DFT results

Crystal, Symmetry, System, Theory, Remark, Result, expt.
Ta6Ni16Si7 G phase, -, "silicon-site germanium (site 1 of 2), 1 of 7 replaced", DFT (LDA), doubtful: it includes the strain energy of another functional's geometry, substitution energy 1.2 eV, -
cubic Si4Ge3C, "P-43m, cubic", -, GFN1-xTB (tight binding), -, longitudinal speed of sound in a polycrystal 6.662 km/s; transverse speed of sound in a polycrystal 3.578 km/s; elastic Debye temperature 442.0 K, -
CdTe, P3m1, "neutral Cd vacancy, 36-atom cell", DFT-PBE, -, net spin moment of the cell 0.000 μB; largest spin moment on one atom 0.000 μB, -
bromellite (beryllium oxide), -, "neutral beryllium vacancy, supercell of 36 atoms, under beryllium-rich conditions", DFT-PBEsol, -, formation energy 8.8 eV, -
L12 AuAg3(111), -, thickness t = 4.8 Å, DFT-PBE, doubtful, density of states within about 0.2 eV of the Fermi level 0.266 states/eV per atom, -
NbSeTe, P-6m2, -, PBE+D3(BJ), -, lattice constant a 3.500 Å; lattice constant c 26.30 Å, -
GeSb2Te4 (GST124), -, two-dimensional structure, DFT-PBE, doubtful, electron affinity 4.8 eV, -
rhombohedral TiZrNTe2, "R3m, rhombohedral", "two-dimensional structure, 3-layer", DFT (LDA), doubtful, work function 4.6 eV, -
monoclinic VSnS4, "C2/m, monoclinic", -, DFT-HSE06, -, theoretical band gap 0.0 eV, -
monoclinic Bi4S4I3Cl, "Pm, monoclinic", -, PBE+D3(BJ), -, electron effective mass 0.37 m_e, -
cubic CrFe2Al, "Fm-3m, cubic", "neutral iron-on-aluminum antisite defect, cell size N_atoms = 32", DFT-PBEsol, doubtful, density of states within about 0.4 eV of the Fermi level 1.009 states/eV per atom; spin polarisation near the Fermi level 9.27 %; net spin moment of the cell 6.208 μB; largest spin moment on one atom 2.438 μB, -
moganite (silica), "C2/c, monoclinic", -, rigid-ion Morse (force field), doubtful, volume 12 Å³/atom, "volume = 12.67 Å³/atom (298 K, diffraction)"
HfSiC2, R3m, -, DFT-PBEsol, -, volume 13 Å³/atom, -
trigonal Cd2HgS2Te, "P3m1, trigonal", -, DFT-PBEsol, -, volume 28 Å³/atom, -
WC-type niobium nitride, -, "neutral niobium vacancy, cell size N_atoms = 36", DFT (LDA), doubtful, density of states within about 0.4 eV of the Fermi level 0.207 states/eV per atom, -
trigonal GeSi7C8, "P3m1, trigonal", "silicon-site gallium (site 6 of 7), dopant: Ga, 14.3%", DFT-PBE, doubtful, net spin moment of the cell 0.153 μB; largest spin moment on one atom 0.023 μB, -